Simulation summary

Task: estimate the HSE06 result for monoclinic Ga<sub>2</sub>Se<sub>6</sub>Zn<sub>3</sub> (space group C2, No. 5).
Answer: ΔH<sub>f</sub> -0.80 eV atom⁻¹

Task: estimate the r2SCAN result for a (310)-oriented surface of monoclinic C<sub>2</sub>OTa<sub>3</sub> (space group C2/m, No. 12).
Answer: E<sub>surf</sub> 1.74 J/m2

Task: estimate the r2SCAN result for a (104)-oriented surface of tetragonal Al<sub>2</sub>LaPd<sub>2</sub> (space group P4/nmm, No. 129).
Answer: E<sub>surf</sub> 1.32 J/m2

Task: estimate the r2SCAN result for the (21-30) surface of Nb5Si3B (space group P63/mcm).
Answer: electron work function 4.53 eV

Q: What does r2SCAN give for hexagonal Cu<sub>3</sub>SiSr<sub>4</sub> (space group P-6m2, No. 187)?
A: The width of the energy window where the principal components of Re ε differ in sign is 0.00 eV, the CIE 1976 a,b chroma is 12, the L* value is 78, the color coordinate a* is -2, the color coordinate b* is 12 and the minimum plasma frequency over polarization directions is 2.17 eV.

Task: estimate the r2SCAN result for tetragonal Ge<sub>3</sub>Sr (space group I4/mmm, No. 139).
Answer: net spin moment 0.00 μB/atom

Q: What does r2SCAN give for CsAsCl4 (space group Pbcm)?
A: The shear elastic modulus is 4 GPa and the tensile modulus is 11 GPa.

When Pb2Y (Cmcm) is measured, the volume is 27.77 Å³/atom (diffraction).
Q: What does r2SCAN give for orthorhombic Pb<sub>2</sub>Y (space group Cmcm, No. 63)?
A: The average volume per atom is 28.5 Å³ per atom.

Q: What does r2SCAN give for rhombohedral B<sub>2</sub>Na<sub>3</sub>Pt<sub>7</sub> (space group R-3m, No. 166)?
A: The r2SCAN plasma frequency is 4.85 eV, the electrical resistivity of a square nanowire 8 nm wide at 300 K (r2SCAN) is 26.0 μΩ cm, the electrical resistivity due to phonon scattering at 77 K, calculated with Ziman's formula and the r2SCAN functional is 3.95 μΩ cm, the Drude transport lifetime τ<sub>tr</sub> at T = 300 K is 10.1 fs, the temperature coefficient of the phonon-limited resistivity at 300 K in r2SCAN is 0.360 % per K and the ratio of the largest to the smallest principal resistivity calculated with r2SCAN is 1.39.

Q: What does HSE06, with r2SCAN's spin-orbit correction give for tetragonal In<sub>2</sub>S<sub>2</sub>Se (space group I4<sub>1</sub>md, No. 109)?
A: The calculated photodiode E<sub>g</sub> is 2.65 eV.

Task: estimate the r2SCAN result for a (0001)-oriented surface of trigonal CaSb<sub>2</sub>Zn<sub>2</sub> (space group P-3m1, No. 164).
Answer: valence band maximum below the vacuum level 4.53 eV

Task: estimate the r2SCAN+U, Reuss's bound at 300 K result for triclinic CuO<sub>15</sub>V<sub>6</sub> (space group P1, No. 1).
Answer: K<sub>R</sub> (300 K, r2SCAN+U) 78.6 GPa

Task: estimate the r2SCAN result for cubic Cr<sub>4</sub>CuInTe<sub>8</sub> (space group F-43m, No. 216) (remark: without scattering by electrons or spins; metallic, and in good metals electrons carry most of the heat; the lattice part leaves out scattering by electrons, so may be too high).
Answer: BTE-calculated LTC along the a axis at 300 K using r2SCAN 5.65 W/mK, BTE-calculated b-direction phonon thermal conductivity κ<sub>ph</sub> at 300 K in r2SCAN 5.65 W/mK, κ<sub>L</sub> along c at 300 K (r2SCAN-BTE) 5.65 W/mK, directionally averaged lattice thermal conductivity κ<sub>l</sub> at 300 K for a monoisotopic composition (Peierls–Boltzmann equation, r2SCAN) 5.74 W/mK and r2SCAN-BTE phonon thermal conductivity at 300 K, maximised over all directions 5.65 W/mK

Task: estimate the derived from AMSET without the carriers' screening of phonons (r2SCAN's bands fitted to HSE06's, with spin-orbit coupling), and from the phonons' Boltzmann equation (r2SCAN) result for CdZn4Se4S (space group I-4) (temperature: 300).
Answer: n-type zT_max at 600 K with κ<sub>lat</sub> extrapolated from 300 K 0.065

Task: estimate the r2SCAN result for tetragonal Ba<sub>3</sub>Gd<sub>2</sub>O<sub>7</sub> (space group I4/mmm, No. 139).
Answer: ΔH<sub>f</sub> -2.91 eV atom⁻¹

Task: estimate the r2SCAN result for SiSe (space group Cmc21).
Answer: D<sub>calc</sub> 3.47 g/cc, decomposition energy ΔE<sub>d</sub> (compound minus competing phases) 54 meV/atom and E<sub>coh</sub> 3.94 eV atom⁻¹

Q: What does r2SCAN give for triclinic BiCu<sub>2</sub>KS<sub>3</sub> (space group P-1, No. 2)?
A: The optical dielectric constant calculated with r2SCAN is 8.28.

Task: estimate the r2SCANh result for BeGa2Te4 (space group I-4).
Answer: ΔH<sub>f</sub> -0.46 eV atom⁻¹

Task: estimate the G₀W₀@r2SCAN, with spin-orbit coupling where it matters, averaged at 300 K, over all directions result for pyrochlore La2Hf2O7 (space group Fd-3m).
Answer: avg. m<sub>h</sub>* at the G0W0 level 2.00 mₑ

Q: What does HSE06 give for Pb8Ti8O23 (space group Pm)?
A: The calculated energy band gap is 0.81 eV.

Task: estimate the G₀W₀@r2SCAN result for orthorhombic BaSi (space group Cmcm, No. 63).
Answer: G0W0 quasiparticle lifetime of electrons 2 eV above the Fermi level 3.48 fs, inelastic mean free path of electrons at 2 eV from one-shot GW 2.2 nm, inelastic mean free path of electrons at 5 eV from one-shot GW 0.8 nm, hot-hole lifetime at 2 eV (G0W0) 4.5 fs and hot-hole inelastic mean free path λ<sub>h</sub> at 2 eV from one-shot GW 1.4 nm

Q: What does r2SCAN give for Zr5N2 (space group C2/c)?
A: The average volume per atom is 17.3 Å³ per atom.

Task: estimate the r2SCAN+U result for tetragonal GaO<sub>6</sub>SbSr<sub>2</sub> (space group I4/m, No. 87).
Answer: ΔH<sub>f</sub> -2.56 eV atom⁻¹

Q: What does r2SCAN with the coupling to phonons give for orthorhombic N<sub>2</sub>OZr<sub>6</sub> (space group Pnnm, No. 58)?
A: The r2SCAN Sommerfeld coefficient is 23.11 mJ/(mol K²).

Task: estimate the r2SCAN+rVV10 result for tetragonal AlIn<sub>3</sub>P<sub>4</sub> (space group I-42m, No. 121).
Answer: shear elastic modulus 38 GPa and tensile modulus 97 GPa

Q: What does derived from AMSET without the carriers' screening of phonons (r2SCAN's bands fitted to HSE06's, with spin-orbit coupling), and from the phonons' Boltzmann equation (r2SCAN+rVV10) give for Cd2ZnSe3 (space group Imm2)?
A: The n-type zT_max at 600 K with κ<sub>lat</sub> extrapolated from 300 K is 0.104.

Task: estimate the Meep, on r2SCAN+rVV10 with the gap of HSE06 result for chalcopyrite As<sub>2</sub>SnZn.
Answer: extinction ratio of the wire grid at 365 nm 23.0 dB and WGP transmittance at 365 nm 68 %

Task: estimate the Boltzmann equation in r2SCAN+rVV10 result for MgAl2S4 (space group Pnma).
Answer: proportion of κ<sub>L</sub> due to wave-like phonon tunnelling at 300 K (Boltzmann equation, r2SCAN) 6.83 %, max/min LTC anisotropy at 300 K (DFT-r2SCAN + BTE) 2.00, 300 K lattice thermal conductivity (LTC) in the lowest-κ direction from r2SCAN Boltzmann transport calculations 3.97 W/mK, average phonon broadening relative to mode frequency at 300 K from the BTE with the r2SCAN functional 1.29 % and r²SCAN+rVV10 κ<sub>l</sub>,avg at T = 300 K 5.95 W/mK

Task: estimate the r2SCAN result for a (112)-oriented surface of tetragonal BGeTa<sub>4</sub> (space group P4/mcc, No. 124).
Answer: E<sub>surf</sub> 2.87 J/m2

Q: What does HSE06 give for monoclinic O<sub>6</sub>Sr<sub>3</sub>W (space group P2<sub>1</sub>/c, No. 14)?
A: The calculated lowest direct bandgap is 4.74 eV.

Q: What does r2SCAN give for orthorhombic S<sub>4</sub>SiTh<sub>5</sub> (space group Immm, No. 71)?
A: The square root of the Fermi-surface average of v_F² is 5.72 10⁵ m/s, the unscreened plasma frequency along a is 4.62 eV, the plasma frequency ω<sub>p</sub> along b is 4.61 eV and the ħω_p,c is 4.18 eV.

Task: estimate the DD-RSH-CAM with spin-orbit coupling result for InSbF6 (space group R-3).
Answer: calculated energy band gap 5.65 eV